| compound | space group | theory | remark | result | experiment |
|---|---|---|---|---|---|
| trigonal Ca1 Mg2 P2 | P3̄m1 | r2SCAN meta-GGA | - | formation energy per atom -1.15 eV per atom | - |
| orthorhombic Gd3 Pd4 Zn4 | Immm | r2SCAN meta-GGA | - | magnetic moment 0.00 μ_B/atom | - |
| wurtz-stannite Cu₂CdSiS₄ | - | derived from DFT (r²SCAN) | - | energy gap E_g of the r²SCAN calculation used as input to G₀W₀ 1.41 eV | - |
| monoclinic Ca3 La1 Ni2 | C2/m | r2SCAN meta-GGA | - | volume 29.1 Å³ per atom | - |
| rhombohedral Al2 C1 S1 | R3̄m | r2SCAN meta-GGA | - | formation energy per atom -0.72 eV per atom | - |
| TlLaS2 | R-3m | r²SCANh | - | calculated band gap 2.85 eV | - |
| monoclinic Au5 Cu2 | C2/c | r2SCAN meta-GGA | - | volume 16.0 Å³ per atom | - |
| bilayer manganite Sr₂NdMn₂O₇ | - | r2SCAN meta-GGA | - | volume 12.3 Å³ per atom | - |
| BaSe2S | P-421m | r²SCAN+rVV10 | - | modulus of rigidity 22 GPa; modulus of elasticity 54 GPa | - |
| monoclinic S1 Si1 Te1 | P2₁/c | diffusion Monte Carlo on cohesion (with LDA's fixed nodes, against r²SCAN+rVV10) | - | DMC correction to the cohesive energy -0.11 eV per atom | - |
| rhombohedral Br3 Ca1 Na1(101̄7) surface | R3̄ | r2SCAN meta-GGA | - | surface energy per unit area 0.19 J/m² | - |
| monoclinic As1 S1 Se1(201̄) surface | C2/m | r²SCAN+rVV10 | perhaps lowered by a distortion | surface energy per unit area 0.23 J/m² | - |
| tetragonal La1 Mn1 Rh1 Si2 | I4̄m2 | r2SCAN meta-GGA | - | ΔE for release of Mn(s) 0.43 eV per Mn atom | - |
| triclinic potassium plumbite | P1̄ | r²SCAN+rVV10 | - | magnetic moment 0.00 μ_B/atom | - |
| NiAs-type iron monoantimonide | - | r2SCAN meta-GGA | - | modulus of rigidity 50 GPa; modulus of elasticity 122 GPa | - |
| α-tin | Fd3̄m | r2SCAN meta-GGA | - | volume 35.4 Å³ per atom | volume 34.19 Å³/atom (diffraction) |